DFT results

When Na$_{2}$IBr [P4/mmm] is calculated with GGA-PBEsol, the volume per atom is 29.8 Å³ per atom.

In the lab, Al4C3 (R-3m) shows a volume of 11.42 Å³/atom (diffraction). We ran GGA-PBEsol on rhombohedral Al$_{4}$C$_{3}$ and found that its volume per atom is 11.5 Å³ per atom.

In experiments on K2SiF6 (Fm-3m) at ambient pressure, the volume is 14.95 Å³/atom (298 K, diffraction). We ran GGA-PBEsol on hieratite (K$_{2}$SiF$_{6}$) (at 6 GPa) and found that its volume per atom is 12.3 Å³ per atom.

As measured, TiOs (Pm-3m) has a volume of 14.47 Å³/atom (diffraction). We ran PET-OMAD-S (machine-learned potential) on CsCl-type TiOs and found that its volume per atom is 14.3 Å³ per atom.

Measurements on LiF (Fm-3m) at ambient pressure find a volume of 8.17 Å³/atom (diffraction). We ran r2SCAN+D3(BJ) on LiF [Fm-3m] (at 20 GPa) and found that its volume per atom is 6.8 Å³ per atom.

In experiments on unstrained KTaO3 (Pm-3m), the volume is 12.69 Å³/atom (298 K, diffraction). We ran CHGNet 0.3.0 (machine-learned potential) on KTaO3 [Pm-3m] (-1.2% biaxial strain in the (001) plane) and found that its volume per atom is 12.8 Å³ per atom.

Experiment gives ScAs (Fm-3m) at ambient pressure a volume of 20.39 Å³/atom (diffraction). We ran GGA-PBEsol on rocksalt ScAs [Fm-3m] (at 2 GPa) and found that its volume per atom is 19.4 Å³ per atom.

In experiments on MgO (Fm-3m), the volume is 9.33 Å³/atom (diffraction). When MgO is calculated with SevenNet-0+D3(BJ) (machine-learned potential), the volume per atom is 9.3 Å³ per atom.

In experiments on unstrained MgAg (Pm-3m), the volume is 18.00 Å³/atom (diffraction). When B2 MgAg [Pm-3m] (+4.5% biaxial strain in the (001) plane) is calculated with r²SCAN (remark: doubtful: the k-mesh, or the interpolation on it, may be too coarse), the volume per atom is 18.8 Å³ per atom.

Experiment gives CdAu3 (P4/mmm) a volume of 17.46 Å³/atom (diffraction). We ran GGA-PBEsol on CdAu$_{3}$ [Pm-3m] and found that its volume per atom is 17.5 Å³ per atom.

As measured, unstrained ScN (Fm-3m) has a volume of 10.94 Å³/atom (diffraction). When rocksalt ScN (-3.6% biaxial strain in the (001) plane) is calculated with AM05, the volume per atom is 10.6 Å³ per atom.

When unstrained ZrB2 (P6/mmm) is measured, the volume is 10.18 Å³/atom (diffraction). When AlB2-type ZrB$_{2}$ (-0.5% biaxial strain in the (10-10) plane) is calculated with GGA-PBEsol, the volume per atom is 10.0 Å³ per atom.

When GaAs (F-43m) at ambient pressure is measured, the volume is 22.59 Å³/atom (diffraction). When zinc-blende GaAs [F-43m] (at 1 GPa) is calculated with GGA-PBEsol, the volume per atom is 22.7 Å³ per atom.

When SiSn [P-6m2] (+0.75% biaxial strain in the (0001) plane) is calculated with PET-OMat-S (machine-learned potential), the volume per atom is 28.3 Å³ per atom.

When AgSn [P-3m1] is calculated with PET-OMAD-S (machine-learned potential), the volume per atom is 21.4 Å³ per atom.

When Pt (Fm-3m) is measured, the volume is 15.08 Å³/atom (diffraction). When Pt is calculated with r²SCAN, the volume per atom is 15.3 Å³ per atom.

Experiment gives Zn (P63/mmc) at ambient pressure a volume of 15.21 Å³/atom (diffraction). We ran r²SCAN on hcp Zn [P6$_{3}$/mmc] (at 20 GPa) and found that its volume per atom is 12.1 Å³ per atom.

Measurements on Ta3Au (Pm-3n) find a volume of 17.78 Å³/atom (diffraction). When A15 Ta$_{3}$Au is calculated with PET-OMat-S (machine-learned potential), the volume per atom is 17.9 Å³ per atom.

Experiment gives GaP (F-43m) a volume of 20.24 Å³/atom (diffraction). When wurtzite GaP [P6$_{3}$mc] is calculated with PET-OMat-S+D3(BJ) (machine-learned potential), the volume per atom is 20.2 Å³ per atom.

When AuAg$_{2}$In [P-3m1] is calculated with r²SCAN, the volume per atom is 18.9 Å³ per atom.

Experiment gives unstrained Li2CaGeO4 (I-42m) a volume of 10.89 Å³/atom (diffraction). We ran PET-OMat-S (machine-learned potential) on Li$_{2}$CaGeO$_{4}$ [I-42m] (+4.5% biaxial strain in the (001) plane) and found that its volume per atom is 11.6 Å³ per atom.

When LiZnF$_{3}$ [Pm-3m] is calculated with GGA-PBEsol, the volume per atom is 12.5 Å³ per atom.

Experimentally, GaN (P63mc) has a volume of 11.52 Å³/atom (diffraction). We ran GGA-PBEsol on GaN and found that its volume per atom is 11.4 Å³ per atom.

We ran LDA on LiMgRhSn [F-43m] and found that its volume per atom is 15.5 Å³ per atom.